DFT results

With r2SCAN, we obtain for Ag2SiP2 [I-42d, no. 122] a highest zone-centre vibrational wavenumber excluding the longitudinal-optical (LO) shift of 474 cm-1 and a hydrostatic bulk modulus of 78 GPa.
With r2SCAN, we obtain for barium gold silicide (BaAu5Si2) [Pnma, no. 62] a highest zone-centre vibrational wavenumber excluding the longitudinal-optical (LO) shift of 351 cm-1, a wavenumber of the softest optical phonon of 21 cm-1 and a vibrational frequency of barium moving in phase with its own copies of 78.6 cm-1.
Calculations on Cd(H2PO2)2 [C2/c] with r2SCAN+rVV10 yield a highest zone-centre vibrational wavenumber excluding the longitudinal-optical (LO) shift of 2442 cm-1, a position of the strongest Raman peak between 120 and 400 cm⁻¹ of 207 cm-1, a Raman scattering efficiency of the strongest peak in the 120–400 cm⁻¹ range of 32.6 10⁻⁹ per cm and steradian, a peak area of the strongest Raman mode in the 120–400 cm⁻¹ region normalized to the area of the entire spectrum of 5 % and a Raman efficiency summed over all non-longitudinal modes between 120 and 400 cm⁻¹ of 74.5 10⁻⁹ per cm and steradian.
With r2SCAN, we obtain for Sr2RuTaO6 [P21/c] a highest zone-centre vibrational wavenumber excluding the longitudinal-optical (LO) shift of 831 cm-1.
With r2SCAN, we obtain for Y8C3N [R-3m, no. 166] a highest zone-centre vibrational wavenumber excluding the longitudinal-optical (LO) shift of 501 cm-1, a wavenumber of the softest optical phonon of 111 cm-1 and an RMS phonon frequency of 261 cm-1.
Calculations on delafossite FeCuO2 with r2SCAN+U yield a highest zone-centre vibrational wavenumber excluding the longitudinal-optical (LO) shift of 684 cm-1, a strength of the most intense infrared absorption line normalised to the summed strength of all lines of 76 %, a band strength A of the most intense infrared absorption of 1986 km/mol per formula unit, a total IR intensity per unit volume of 57.35 km/mol per Å³ and a frequency of the most intense IR-active mode of 345 cm-1. Experiment gives it a highest zone-centre phonon of 692 cm⁻¹ (delafossite 3R rhombohedral, single crystal, 300 K, polarized micro-Raman).
With r2SCAN+U, we obtain for beta-CuNa2P2O7 a highest zone-centre vibrational wavenumber excluding the longitudinal-optical (LO) shift of 1200 cm-1, a strength of the most intense infrared absorption line normalised to the summed strength of all lines of 27 %, a band strength A of the most intense infrared absorption of 1604 km/mol per formula unit, a total IR intensity per unit volume of 39.66 km/mol per Å³ and a frequency of the most intense IR-active mode of 1033 cm-1.
With r2SCAN, we obtain for barium hafnium oxide (Ba2Hf7O16) [R-3, no. 148] a highest zone-centre vibrational wavenumber excluding the longitudinal-optical (LO) shift of 772 cm-1, a position of the strongest Raman peak between 120 and 400 cm⁻¹ of 303 cm-1, a Raman scattering efficiency of the strongest peak in the 120–400 cm⁻¹ range of 89.9 10⁻⁹ per cm and steradian, a peak area of the strongest Raman mode in the 120–400 cm⁻¹ region normalized to the area of the entire spectrum of 23 % and a Raman efficiency summed over all non-longitudinal modes between 120 and 400 cm⁻¹ of 269.2 10⁻⁹ per cm and steradian.
With r2SCAN, we obtain for calcium copper arsenide (CaCu2As2) [I4/mmm, no. 139] a highest zone-centre vibrational wavenumber excluding the longitudinal-optical (LO) shift of 197 cm-1 and a wavenumber of the softest optical phonon of -57 cm-1.
With r2SCAN+U, we obtain for NiV2O6 [P-1] a highest zone-centre vibrational wavenumber excluding the longitudinal-optical (LO) shift of 1004 cm-1.
With r2SCAN+U, we obtain for lithium manganese iron fluoride (LiMnFeF6) [P321, no. 150] a highest zone-centre vibrational wavenumber excluding the longitudinal-optical (LO) shift of 548 cm-1.
With r2SCAN, we obtain for gamma-AlLiO2 a highest zone-centre vibrational wavenumber excluding the longitudinal-optical (LO) shift of 848 cm-1, a position of the strongest Raman peak between 120 and 400 cm⁻¹ of 275 cm-1, a Raman scattering efficiency of the strongest peak in the 120–400 cm⁻¹ range of 7.1 10⁻⁹ per cm and steradian, a peak area of the strongest Raman mode in the 120–400 cm⁻¹ region normalized to the area of the entire spectrum of 13 % and a Raman efficiency summed over all non-longitudinal modes between 120 and 400 cm⁻¹ of 14.7 10⁻⁹ per cm and steradian.
With r2SCAN, we obtain for palladium telluride (Pd3Te) [I-4, no. 82] a highest zone-centre vibrational wavenumber excluding the longitudinal-optical (LO) shift of 185 cm-1, a wavenumber of the softest optical phonon of 32 cm-1 and an RMS phonon frequency of 117.2 cm-1.
With r2SCAN, we obtain for intermetallic ScHf3 [P6_3/mmc, no. 194] a highest zone-centre vibrational wavenumber excluding the longitudinal-optical (LO) shift of 208 cm-1, a wavenumber of the softest optical phonon of 78 cm-1 and a vibrational frequency of scandium moving in phase with its own copies of 193 cm-1.
With r2SCAN+rVV10, we obtain for chalcopyrite SnBeP2 a highest zone-centre vibrational wavenumber excluding the longitudinal-optical (LO) shift of 578 cm-1, a Raman scattering efficiency of the strongest peak in the 700–1400 cm⁻¹ range of 0.0 10⁻⁹ per cm and steradian and a Raman efficiency summed over all non-longitudinal modes between 700 and 1400 cm⁻¹ of 0.0 10⁻⁹ per cm and steradian.
With r2SCAN, we obtain for full-Heusler AlAu2Sc a highest zone-centre vibrational wavenumber excluding the longitudinal-optical (LO) shift of 236 cm-1, a wavenumber of the softest optical phonon of 62 cm-1 and a vibrational frequency of scandium moving in phase with its own copies of 206.1 cm-1.
Calculations on stranskiite (CuZn2As2O8) with r2SCAN+U yield a highest zone-centre vibrational wavenumber excluding the longitudinal-optical (LO) shift of 870 cm-1, a strength of the most intense infrared absorption line normalised to the summed strength of all lines of 18 %, a band strength A of the most intense infrared absorption of 1206 km/mol per formula unit, a total IR intensity per unit volume of 42.35 km/mol per Å³ and a frequency of the most intense IR-active mode of 777 cm-1.
With r2SCAN, we obtain for intermetallic CaNi4Cu8 [I4/mmm, no. 139] a highest zone-centre vibrational wavenumber excluding the longitudinal-optical (LO) shift of 341 cm-1, a wavenumber of the softest optical phonon of 102 cm-1 and a vibrational frequency of calcium moving in phase with its own copies of 193.3 cm-1.
Calculations on ZrTaN [P4/nmm] with r2SCAN yield a highest zone-centre vibrational wavenumber excluding the longitudinal-optical (LO) shift of 551 cm-1, a wavenumber of the softest optical phonon of 128 cm-1 and an RMS phonon frequency of 304 cm-1.
Calculations on SiC2N4 [Pn-3m, no. 224] with r2SCAN yield a highest zone-centre vibrational wavenumber excluding the longitudinal-optical (LO) shift of 2459 cm-1.
Calculations on K3VO4 [P213] with r2SCAN yield a highest zone-centre vibrational wavenumber excluding the longitudinal-optical (LO) shift of 877 cm-1.
With r2SCAN+U, we obtain for Cu2Ge3O8 [C2/m, no. 12] a highest zone-centre vibrational wavenumber excluding the longitudinal-optical (LO) shift of 743 cm-1, a strength of the most intense infrared absorption line normalised to the summed strength of all lines of 32 %, a band strength A of the most intense infrared absorption of 2721 km/mol per formula unit, a total IR intensity per unit volume of 63.30 km/mol per Å³ and a frequency of the most intense IR-active mode of 445 cm-1.
Calculations on ZnN4H8Cl2 [C2/m, no. 12] with r2SCAN+rVV10 yield a highest zone-centre vibrational wavenumber excluding the longitudinal-optical (LO) shift of 3449 cm-1, a position of the strongest Raman peak between 120 and 400 cm⁻¹ of 166 cm-1, a Raman scattering efficiency of the strongest peak in the 120–400 cm⁻¹ range of 32.2 10⁻⁹ per cm and steradian, a peak area of the strongest Raman mode in the 120–400 cm⁻¹ region normalized to the area of the entire spectrum of 6 % and a Raman efficiency summed over all non-longitudinal modes between 120 and 400 cm⁻¹ of 109.9 10⁻⁹ per cm and steradian.
With r2SCAN, we obtain for TlReO4 [I41/a] a highest zone-centre vibrational wavenumber excluding the longitudinal-optical (LO) shift of 987 cm-1, a position of the strongest Raman peak between 120 and 400 cm⁻¹ of 338 cm-1, a Raman scattering efficiency of the strongest peak in the 120–400 cm⁻¹ range of 208.3 10⁻⁹ per cm and steradian, a peak area of the strongest Raman mode in the 120–400 cm⁻¹ region normalized to the area of the entire spectrum of 15 % and a Raman efficiency summed over all non-longitudinal modes between 120 and 400 cm⁻¹ of 420.8 10⁻⁹ per cm and steradian.